r2SCAN predicts that Hg2CoSe3 [#115] has a density of 7.28 g/cm3, an energy above the lowest-energy combination of other phases of 27 meV/atom, an energy of cohesion of 2.46 eV atom⁻¹ and a total DOS at the Fermi energy of 0.00 per eV per atom.
HSE06 predicts that Cs2PdClF3 [#38] has a computed minimum direct band gap of 3.90 eV.
PBE gives Cs2Ag2SnS4 [#70] a net magnetization of 0.0 μB/atom.
r2SCAN predicts that HgReF6 [R-3] has a highest magnetic moment on any atom of 1.45 Bohr magnetons, a saturation magnetisation μ_0M_s of 0.00 T and a min(E_non-FM) − E_FM of -8 meV per magnetic atom.
HSE06 gives NaBO2 [#14] a computed energy gap of 6.8 eV.
r2SCAN+rVV10 gives RbCrTe2 [R3m] a density of 5.34 g/cm3, an energy above the lowest-energy combination of other phases of -23 meV/atom and an energy of cohesion of 3.19 eV atom⁻¹.
r2SCAN gives Be2Al2O5 [#20] a density of 3.53 g/cm3 and an energy of cohesion of 6.25 eV atom⁻¹.
r2SCAN+rVV10 predicts that KCu5S3 [P2/m] has a net magnetization of 0.0 μB/atom.
r2SCAN linear response, mean field gives LiRuO3 [R3c] a T_N^MFA (linear response) of 573 K.
r2SCAN gives LaPtH5 [#4] a cell volume per atom of 11 Å³/atom.
r2SCAN+U predicts that K2NiMnCl6 [#83] has a formation energy of -1.7 eV atom⁻¹.
r2SCAN gives GdCuPb [#194] a G-modulus of 44 GPa and a Young's modulus E of 109 GPa.
r2SCAN+U predicts that NiCoO2 [#166] has a net magnetization of 0.2 μB/atom.
an optimally tuned hybrid (PBE-based, with a spin-orbit correction) gives vacancy-ordered double perovskite Cs2PdBr6 a computed lowest direct band gap minus fundamental band gap from the optimally tuned hybrid of 0.12 eV.
HSE06 predicts that K2NiSiSe4 [#1] has a computed minimum direct band gap of 2.36 eV.
r2SCAN predicts that Ba2SiS4 [#11] has a density of 3.74 g/cm3, an energy above the lowest-energy combination of other phases of -42 meV/atom and an energy of cohesion of 4.83 eV atom⁻¹. When Ba2SiS4 (orthorhombic, Pnma) is measured, the density is 3.936 g/cm³ (single crystal, X-ray density).
r2SCANh predicts that KAs3O4Cl2 [P1] has a cell volume per atom of 23 Å³/atom.
r2SCAN gives K2SnSe3 [P-1] a density of 3.55 g/cm3, an energy above the lowest-energy combination of other phases of -9 meV/atom and an energy of cohesion of 3.14 eV atom⁻¹. In experiments on it, the density is 3.53 g/cm³ (triclinic, single crystal, calculated from X-ray cell).
r2SCAN predicts that RbLiF2 [P4/nmm] has a computed energy gap of 5.7 eV.
r2SCAN+rVV10 predicts that KBa(CO3)F [#187] has a formation energy of -2.6 eV atom⁻¹.
r2SCAN predicts that YFe5Pt4 [#65] has a cell volume per atom of 15 Å³/atom.
the Bethe-Salpeter equation (on r2SCAN's bands) gives Li2BaHfSi2O8 [#147] a lowest singlet exciton binding energy from the Bethe–Salpeter equation of 1.072 eV, a first bright exciton energy above S_1 of 0.000 meV, a total oscillator strength per unit volume of the lowest-energy bright exciton of 0.30 per nm³, an oscillator strength f of the lowest-energy bright exciton, maximized over light polarization of 0.4 per nm³ and an exciton singlet–triplet splitting of 55.7 meV.
r2SCAN predicts that LiZnN [#82] has a density of 4.89 g/cm3, an energy above the lowest-energy combination of other phases of 44 meV/atom and an energy of cohesion of 2.96 eV atom⁻¹. As measured, LiZnN (antifluorite type, F-43m) has a density of 4.61 g/cm³.
r2SCAN linear response, Monte Carlo predicts that MoTcFeB2 [Cmmm] (transition: Néel) has an AFM transition temperature T_N from linear-response J_ij of 598 K.
HSE06 predicts that α-MnF4 has a highest magnetic moment on any atom of 2.38 Bohr magnetons, a saturation magnetisation μ_0M_s of 0.00 T and a min(E_non-FM) − E_FM of -2 meV per magnetic atom.
r2SCAN predicts that VSbO5 [C2/c] has a density of 4.16 g/cm3, an energy above the lowest-energy combination of other phases of -36 meV/atom and an energy of cohesion of 5.04 eV atom⁻¹.
r2SCAN predicts that Pd3Pb2As [#36] has a cell volume per atom of 20 Å³/atom. When it is measured, the volume is 19.69 Å³/atom (diffraction).
HSE06 predicts that Na2LiAsS4 [#121] has a computed energy gap of 3.0 eV.
PBE predicts that TiMoC2 [#166] has a compression modulus of 297 GPa.
r2SCAN predicts that Cs4CuNi3O8 [#38] has a cell volume per atom of 22 Å³/atom.
HSEsol predicts that Tl2CdSiSe4 [I-42m] has a cell volume per atom of 26 Å³/atom.
r2SCAN+U gives LiMnPO4 [#7] a density of 2.94 g/cm3. As measured, LiMnPO4 (lithiophilite, Pnma) has a density of 3.34 g/cm³ (specific gravity).